rhombohedral ZrAl2BaO6 (R32); DFT (PBEsol); formation energy -2.98 eV per atom
monoclinic Sn3WSTe7 (Pm); DFT (r2SCAN) (remark: doubtful: it includes the strain energy of another functional's geometry); formation energy -0.11 eV per atom
orthorhombic Al2CO (Ima2); PBE+D3(BJ); formation energy -1.17 eV per atom
rhombohedral AlGa5P3Sb3 (R3); DFT (PBEsol); formation energy -0.17 eV per atom
monoclinic Al3Ga2InAs6 (Pm); PET-OMat-S+D3(BJ) (machine-learned potential); formation energy -0.32 eV per atom
orthorhombic Cu3Ni (Pmm2); vdW-DF (remark: doubtful: it includes the strain energy of another functional's geometry); formation energy 0.08 eV per atom
hexagonal GaInAl2O6 (P-6m2); DFT (PBE) (remark: doubtful: it includes the strain energy of another functional's geometry); formation energy -1.95 eV per atom
cubic Mn2SrBaO6 (Fm-3m); DFT (PBE) (remark: not the ground state); formation energy -2.17 eV per atom
Pt4CuAl10 (I4/mmm); DFT (PBE); formation energy -0.75 eV per atom
rhombohedral Mg2PCl (R3m); PBEsol+D3(BJ); formation energy -0.83 eV per atom
CsAlOS (Pmm2); DFT (PBE); formation energy -1.52 eV per atom
Zn5Se4Te (I-4m2); WC (remark: doubtful: it includes the strain energy of another functional's geometry); formation energy -0.58 eV per atom
trigonal SnCdCu2O4 (P-3m1); DFT (PBEsol); formation energy -0.82 eV per atom
cubic SnCs4S4 (P-43m); DFT (r2SCAN) (remark: doubtful: it includes the strain energy of another functional's geometry); formation energy -1.20 eV per atom
trigonal MoNbSe3S (P3m1); PBE+D3(BJ); formation energy -0.82 eV per atom
willemite-II Si3N4 (I-43d); PBE+D3(BJ) (remark: doubtful: it includes the strain energy of another functional's geometry); formation energy -1.26 eV per atom [experiment: Si3N4 (phase not stated): formation enthalpy = -787.8 kJ/mol, or -1.166 eV/atom (298.15 K)]
hexagonal TaN (P6_3mc); DFT (PBEsol); formation energy -0.94 eV per atom [experiment: TaN (hexagonal): formation enthalpy = -251 kJ/mol (298 K)]
NiAs-type ScTe; PET-MAD-S 1.6 (machine-learned potential); formation energy -1.36 eV per atom
ScB3N4 (Imm2); rev-vdW-DF2 (remark: doubtful: it includes the strain energy of another functional's geometry); formation energy -0.53 eV per atom
tetragonal SrGe2 (I4/mmm); DFT (LDA) (remark: doubtful: it includes the strain energy of another functional's geometry); formation energy -0.17 eV per atom
monoclinic MoW3Se2Te6 (Pm); SCAN (remark: doubtful: it includes the strain energy of another functional's geometry); formation energy -0.18 eV per atom
hexagonal Ni4YB (P6/mmm); DFT (PBE); formation energy -0.49 eV per atom
cubic Ca3AsSb (Pm-3m); AM05; formation energy -0.88 eV per atom
Al4AsSb3 (Cmmm); DFT (LDA); formation energy 0.16 eV per atom
tetragonal ordered CoGe0.5Si0.5 (P4/mmm); PET-OMat-S (machine-learned potential); formation energy -0.23 eV per atom
orthorhombic Nb2WCN2 (Immm); MACE-MPA-0 (machine-learned potential); formation energy -0.53 eV per atom
YCuAl (P-62m); SevenNet-l3i5 (machine-learned potential); formation energy -0.48 eV per atom
TaNb5C6 (P-6); DFT (PBEsol); formation energy -0.13 eV per atom
cubic Fe3Si (Pm-3n); TPSS (remark: doubtful: it includes the strain energy of another functional's geometry); formation energy -0.28 eV per atom [experiment: Fe3Si (Fm-3m): formation enthalpy = -103 kJ/mol (at 298 K, by metal solution calorimetry)]
tetragonal MnCuK4F8 (P4/mmm); PBE+U; formation energy -2.78 eV per atom
Hg4Cr2As3I3 (Pm); DFT (PBEsol); formation energy 0.03 eV per atom
tetragonal Bi2PbTe4 (I-4m2); DFT (r2SCAN) (remark: doubtful: it includes the strain energy of another functional's geometry); formation energy -0.21 eV per atom [experiment: Bi2PbTe4 (R-3m): formation enthalpy = -168.5 kJ/mol, or -0.2495 eV/atom (298 K)]